## Mg₂HgZnTe₄ (I-4)
r2SCAN+rVV10 results
density: 5.30 g/cm³
energy above competing phases: 16 meV/atom
cohesive energy: 2.68 eV/atom

## LaNi (P6₃/mmc)
r²SCAN results
volume: 23.0 Å³ per atom

## BaFe2O4 (Cmc21)
r2SCAN+U results
formation energy: -2.17 eV per atom

## NiVTe₂ (Pmna)
r2SCAN+rVV10 results
density: 6.92 g/cm³
energy above competing phases: 13 meV/atom
cohesive energy: 4.12 eV/atom
states at Fermi level: 0.20 per eV per atom

## CaGe₂Bi₂ (P6₃/mmc)
r²SCAN results
volume: 29.6 Å³ per atom

## MgSnSb2 (P-4m2)
r2SCAN+rVV10 results
density: 4.69 g/cm³
energy above competing phases: 42 meV/atom
cohesive energy: 2.87 eV/atom

## MnFe₅ (F-43m)
r²SCAN results
density: 7.57 g/cm³
energy above competing phases: 145 meV/atom
cohesive energy: 4.28 eV/atom
states at Fermi level: 0.41 per eV per atom

## La₃MoO₆ (C2/m)
r²SCAN results
formation energy: -3.13 eV per atom

## cubic CsGeI₃
HSE06 results
calculated least direct gap: 0.86 eV
lab value: CsGeI3 (R3m): band gap 1.63 eV

## CrRu4Ga2Al (I41/amd)
r²SCAN results
net magnetic moment: 0.18 μB per atom

## Cu2CrO5 (C2/c)
r²SCAN results
formation energy: -1.24 eV per atom

## TaCoAs2 (P63/mmc), (11-23) surface, no spin
r²SCAN results
work function: 4.89 eV

## NaAlH₄ (P2₁/c)
r2SCANh results
net magnetic moment: 0.00 μB per atom

## Zn2AuSbO6 (Pmna)
r2SCAN+rVV10 results
formation energy: -1.24 eV per atom

## Ru₅B₂ (P6₃/mmc)
r²SCAN results
formation energy: 0.12 eV per atom

## CaCu4O3 (Pmmm)
r²SCAN results
largest atomic moment: 0.46 μB
magnetisation: 0.00 T
size of the spin polarisation at Fermi level: 0.00 %
lead of parallel spins over the best other order: -44 meV per magnetic atom

## BeMnF6 (P21/c)
r²SCAN results
mean voltage with Li down to 1.5 V: 3.16 V
capacity for Li down to 1.5 V: 602 mAh/g
change of volume with Li down to 1.5 V: 22 %

## LaHfVO5 (Pca21), no spin
r²SCAN results
volume: 12.2 Å³ per atom

## ZrAgIn (F-43m)
r²SCAN results
density: 7.70 g/cm³
cohesive energy: 3.81 eV/atom

## Zr₂S₅ (P4₂/nmc)
the learned potential PET-MAD, at its own relaxed structure and not DFT's results
volume in a learned potential, at its own relaxed structure: 17.66 Å³ per atom
formation energy in a learned potential, at its own relaxed structures: -1.309 eV per atom
energy above rivals in a learned potential, at its own relaxed structures: 271 meV per atom

## Ni₅Fe₆TiO₁₆ (P2/m)
r²SCAN results
density: 5.41 g/cm³
energy above competing phases: -3 meV/atom
cohesive energy: 5.33 eV/atom

## CaScCCl (P6₃mc)
r²SCAN results
net magnetic moment: 0.00 μB per atom

## Fe₃TaSe₅ (Pmm2)
r2SCAN+rVV10 results
net magnetic moment: 0.00 μB per atom

## ErFeZn₂ (R3m)
r²SCAN results
density: 8.87 g/cm³
energy above competing phases: 97 meV/atom
states at Fermi level: 0.64 per eV per atom

## SrNbSe₃ (Pnma)
r2SCAN+rVV10 results
density: 5.58 g/cm³
energy above competing phases: 155 meV/atom
cohesive energy: 4.77 eV/atom
states at Fermi level: 0.46 per eV per atom

## Li5BiO (Pna21)
r²SCAN results
net magnetic moment: 0.00 μB per atom

## NiPtS₂ (Pm)
r2SCAN+rVV10 results
net magnetic moment: 0.00 μB per atom

## MnZn₂Ga₂P₄ (P-42₁m)
r2SCAN+rVV10 results
calculated band gap: 0.74 eV

## SnIrTeSe6 (P2/m)
r2SCAN+rVV10 results
density: 6.82 g/cm³
energy above competing phases: 14 meV/atom
cohesive energy: 3.59 eV/atom
states at Fermi level: 0.20 per eV per atom

## Sc₆Ir₂B (P2/m)
the learned potential PET-MAD, at its own relaxed structure and not DFT's results
volume in a learned potential, at its own relaxed structure: 18.59 Å³ per atom
formation energy in a learned potential, at its own relaxed structures: -0.588 eV per atom
energy above rivals in a learned potential, at its own relaxed structures: 190 meV per atom

## Cr2VO5 (P-1)
r2SCAN+U results
calculated least direct gap: 0.84 eV

## InW2N5 (P42/mnm)
r²SCAN results
volume: 14.7 Å³ per atom